Calculated properties

With HSE06 hybrid DFT, we obtain for KLaTi2O6 (Pmm2) a theoretical band gap of 3.35 eV.
With B3LYP, we obtain for RbI (P63/mmc) (at 1 GPa, started as P63/mmc) a theoretical band gap of 5.19 eV. Experimentally, RbI (Fm-3m) at ambient pressure has a band gap of 5.8 eV.
Calculations on Cu3Co (R-3m, rhombohedral) with GGA-PBE yield a theoretical band gap of 0.00 eV.
Calculations on beta-tellurium(VI) oxide (+3.38% shear strain between [0001] and [11-20]) with GW (G₀W₀@PBE) yield a theoretical band gap of 2.70 eV. Experimentally, unstrained TeO3 (VF3-type rhombohedral (phase I, beta-TeO3), R-3c) has a band gap of 3.25 eV (powder).
With WC, we obtain for W2NbCN2 (Cm, monoclinic) (+1.5% biaxial strain in the (001) plane) a theoretical band gap of 0.00 eV.
Calculations on Mn3Co3GaPb (P4mm) with optB86b-vdW yield a theoretical band gap of 0.00 eV.
Calculations on AlInSc2N4 (Pmmm, orthorhombic) (-1.5% biaxial strain in the (001) plane) with GGA-PBE yield a theoretical band gap of 0.83 eV.
Calculations on Hf3TiO8 (P-43m) with PBE0 yield a theoretical band gap of 5.97 eV.
With GGA-PBEsol, we obtain for InScO3 (R3c, rhombohedral) (+0.5% biaxial strain in the (10-10) plane) a theoretical band gap of 2.82 eV.
Calculations on ordered Al0.5Ga0.5Sb (P-4m2, tetragonal) with HSE06@PBE yield a theoretical band gap of 0.87 eV.
With HSE06@PBE, we obtain for SnSi2O6 (C222) a theoretical band gap of 5.15 eV.
Calculations on YInGa2O6 (P-3m1) with GGA-PBE yield a theoretical band gap of 1.73 eV.
With GGA-PBE, we obtain for SnHfSiO6 (P2) (at 4.5 GPa) a theoretical band gap of 3.63 eV.
With rVV10, we obtain for W2MoReS8 (P3m1) a theoretical band gap of 0.00 eV.
With GGA-PBEsol, we obtain for WNb (Cmmm, orthorhombic) (at 12 GPa) a theoretical band gap of 0.00 eV.
With GGA-PBE, we obtain for antiferrodistortive strontium titanium trioxide a theoretical band gap of 1.88 eV. In experiments on it, the band gap is 3.25 eV (perovskite, single crystal, 8 K, time-gated photoluminescence).
With HSE06@PBE, we obtain for Al2YLaO6 (Imm2, orthorhombic) (+0.5% biaxial strain in the (001) plane) a theoretical band gap of 6.09 eV.
Calculations on Nb2LiNaO6 (R3, rhombohedral) (+3.6% biaxial strain in the (0001) plane, other dimensions held) with mBJ yield a theoretical band gap of 3.74 eV.
With GGA-PBEsol, we obtain for Al2B3N5 (Cm, monoclinic) a theoretical band gap of 2.44 eV.
With revPBE, we obtain for ZrSi5C3Ge3 (P3m1) a theoretical band gap of 0.00 eV.
With GGA-PBE, we obtain for AlInGe (P63/mmc, hexagonal) (at 4 GPa) a theoretical band gap of 0.00 eV.
Calculations on Ga3W2 (P4/m, tetragonal) with GGA-PBE yield a theoretical band gap of 0.00 eV.
With AM05, we obtain for Mg4Zn3O7 (Imm2) (+2% biaxial strain in the (010) plane) a theoretical band gap of 1.95 eV.
With GGA-PBEsol, we obtain for a sheet of ZnAl2S4 a theoretical band gap of 0.00 eV.